Simulation summary

BiSbTe3, ultrathin sheet
functional: HSE06@PBE
theoretical band gap: 1.18 eV

ordered MgS0.6Se0.4 in R3m
functional: DFT (PBEsol)
theoretical band gap: 2.56 eV

ZrSe2 in Pca21
functional: HSE03
theoretical band gap: 1.09 eV
measured: ZrSe2 (C6 (CdI2 type), P-3m1): optical gap = 1.2 eV (298 K)

anatase-type ZrO2 in I41/amd
functional: DFT (PBEsol)
theoretical band gap: 3.90 eV
measured: ZrO2 (phase not stated): band gap = 5.8 eV

MgTiO3 in P4mm, at 10 GPa
functional: DFT (r2SCAN)
theoretical band gap: 3.20 eV
measured: MgTiO3 (geikielite, R-3) at ambient pressure: band gap = 3.7 eV

In2GaNAs2 in P3m1
functional: HSEsol
theoretical band gap: 0.00 eV

ZrSeTe in P-6m2
functional: revTPSS
theoretical band gap: 0.00 eV

TaSbO5 in I4mm, at 10 GPa
functional: HSE06@PBE
theoretical band gap: 3.75 eV

indium(I) iodide (InI) in Pm-3m
functional: DFT (r2SCAN)
theoretical band gap: 1.17 eV

α-Si3N4 in P31c
functional: HSE06@PBE
theoretical band gap: 6.14 eV
measured: optical gap = 5.6 eV (powder, diffuse reflectance edge)

ordered Pd2Ge0.75Si0.25 in Pmm2, under 16 GPa
functional: DFT (PBEsol)
theoretical band gap: 0.00 eV

GaAl3B2P6 in Cm, -3% biaxial strain in the (100) plane
functional: HSE06@PBE
theoretical band gap: 1.33 eV

Cd4SSeTe2 in Pm
functional: B3PW91
theoretical band gap: 1.12 eV

manganese pyrophosphate (Mn2P2O7) in P21/c, (001)-plane biaxial strain: -0.8%
functional: hybrid DFT (HSE06)
remark: not the ground state
theoretical band gap: 4.62 eV

chalcopyrite silver gallium sulfide
functional: DFT (r2SCAN)
theoretical band gap: 1.57 eV
measured: band gap = 2.7 eV (chalcopyrite, 298 K)

ordered Si0.25Ge0.75 in P3m1, (0001)-plane biaxial strain: -0.75%
functional: PBEsol0
theoretical band gap: 1.51 eV

CdNi2Si in P63/mmc
functional: revTPSS
theoretical band gap: 0.00 eV

cubic aluminum nitride in F-43m
functional: DFT (LDA)
theoretical band gap: 3.23 eV
measured: band gap = 5.34 eV (zincblende)

ordered Ge0.25Si0.75 in P3m1
functional: DFT (PBEsol)
theoretical band gap: 0.28 eV

Ba2TiSnO6 in P4/mmm, +4.5% uniaxial strain along [110], other dimensions held
functional: DFT (PBE)
theoretical band gap: 1.53 eV

Zn5HgS6 in P3m1, same cell size and shape as Cd5HgS6
functional: RPBE
theoretical band gap: 0.91 eV

VNbCB in R3m
functional: DFT (r2SCAN)
theoretical band gap: 0.00 eV

wurtzite-stannite copper zinc germanium sulfide
functional: WC
theoretical band gap: 0.52 eV
measured: band gap = 2.0 eV (orthorhombic)

MnCoTe2 in Pmma, (001)-plane biaxial strain: -3%
functional: DFT (PBEsol)
theoretical band gap: 0.00 eV